DFT (r2SCAN) predicts that monoclinic SnZnAg<sub>2</sub>S<sub>4</sub> (space group Pc) (remark: without LO-TO splitting) has a highest-frequency Γ mode without LO–TO splitting of 352 cm-1.
AM05 predicts that CdAg2VS4 (space group I-4) has a density of states N(E) averaged over approximately E<sub>F</sub> ± 0.2 eV of 0.373 states/eV per atom, a spin polarization near the Fermi level of 98.64 % and a largest local magnetic moment (spin contribution) of 1.005 μ_B.
hybrid DFT (HSE06) gives monoclinic In<sub>2</sub>ScAg<sub>3</sub>Te<sub>6</sub> (space group C2) an average volume per atom of 34.2 Å3/atom.
SevenNet-0 (machine-learned potential) gives hexagonal GaCuZr<sub>4</sub>C<sub>2</sub> (space group P-6m2) a lowest ω<sub>opt</sub>(Γ) (< 0 if imaginary) of 49.07 cm-1.
SevenNet-0 (machine-learned potential) gives tetragonal Ga<sub>2</sub>SrB<sub>2</sub>N (space group I4/mmm) a B<sub>0</sub> of 89 GPa.
DFT-PBEsol predicts that trigonal AuAl (space group P-3m1) (4 + 4 superlattice) (remark: doubtful) has a density of states N(E) averaged over approximately E<sub>F</sub> ± 0.4 eV of 0.319 states/eV per atom.
HSEsol gives hexagonal ZnBaGe (space group P6<sub>3</sub>/mmc) (+0.8% biaxial strain in the (0001) plane) (remark: without LO-TO splitting) a highest-frequency Γ mode without LO–TO splitting of 194 cm-1.
hybrid DFT (HSE06) gives trigonal LaLi<sub>2</sub>KP<sub>2</sub> (space group P-3m1) an electron effective mass of 0.80 m0.
DFT (LDA) predicts that RbPdO6Br (space group P312) has a lowest ω<sub>opt</sub>(Γ) (< 0 if imaginary) of 78.07 cm-1, an average ε<sub>∞</sub> of 5.020 and an isotropically averaged refractive index n(λ → ∞) of 2.241.
EAM (force field) gives hexagonal Al<sub>3</sub>Ti<sub>4</sub> (space group P6/mmm) (+1.5% shear strain between [1-100] and [0001]) (remark: doubtful: it relaxed to a cell whose proportions differ from the given one's by over 8%; without LO-TO splitting) a highest-frequency Γ mode without LO–TO splitting of 410 cm-1.
DFT (LDA) predicts that Cu4SnSiS6 (space group Cm) (-2.4% biaxial strain in the (001) plane) has an energy difference ΔE with respect to the unstrained lattice of 11.00 meV per atom and a direction-averaged in-plane stress σ<sub>ip</sub> (positive for tension) of -4.192 GPa.
hybrid DFT (HSE06) predicts that cubic HgTe (space group F-43m) (+3% uniaxial strain along [111]) has a calculated energy band gap of 0.00 eV. Experimentally, unstrained HgTe (zincblende, F-43m) has a band gap of 0.0 eV (298 K, zero-gap, direct).
DFT (r2SCAN) gives tetragonal Sn<sub>2</sub>Co (space group I4/mcm) (+1.5% uniaxial strain along [110]) a calculated energy band gap of 0.00 eV.
DFT (LDA) predicts that MoAl (space group Pmma) has an average volume per atom of 14.6 Å3/atom.
r2SCAN+SOC gives epsilon-TaN (space group P-62m) (at 6 GPa) an average volume per atom of 11.1 Å3/atom. Measurements on TaN (P-62m) at ambient pressure find a volume of 11.34 Å³/atom (diffraction).
rVV10 gives trigonal GaB<sub>2</sub>N<sub>2</sub>Sb (space group P3m1) a density of states N(E) averaged over approximately E<sub>F</sub> ± 0.4 eV of 0.189 states/eV per atom.
PET-OMat-S (machine-learned potential) gives tetragonal ZnW<sub>2</sub>Si<sub>3</sub> (space group P4mm) a C<sub>44</sub> of 135.2 GPa and a polycrystalline Poisson's ratio ν (Hill average) of 0.273.
rVV10 predicts that ε-InSe (+3.38% shear strain between [1-100] and [0001]) (remark: without LO-TO splitting) has a highest-frequency Γ mode without LO–TO splitting of 211 cm-1. Measurements on unstrained InSe (P-6m2) find a highest zone-centre phonon of 226 cm⁻¹ (Raman scattering).
r2SCAN-L predicts that monoclinic WCaSr<sub>2</sub>O<sub>6</sub> (space group C2/m) has an electron effective mass of 1.06 m0.
vdW-DF-C09 gives rutile GeO<sub>2</sub> (+3% shear strain between [001] and [110]) an energy difference ΔE with respect to the unstrained lattice of 3.558 meV per atom and a shear stress of 3.858 GPa.
DFT (LDA) predicts that monoclinic CuV<sub>5</sub> (space group P2/m) has a calculated energy band gap of 0.00 eV.
DFT-PBEsol predicts that rhombohedral HfHgF<sub>6</sub> (space group R-3) (remark: doubtful) has a lowest ω<sub>opt</sub>(Γ) (< 0 if imaginary) of 44.89 cm-1.
hybrid DFT (HSE06) predicts that tetragonal ZnIrNb<sub>2</sub> (space group P4/mmm) has a calculated energy band gap of 0.00 eV.
PET-MAD-S 1.6 (machine-learned potential) gives ZnLa2 (space group Cmcm) (remark: doubtful: it relaxed to a cell whose proportions differ from the given one's by over 8%) an E<sub>form</sub> of -0.21 eV/atom.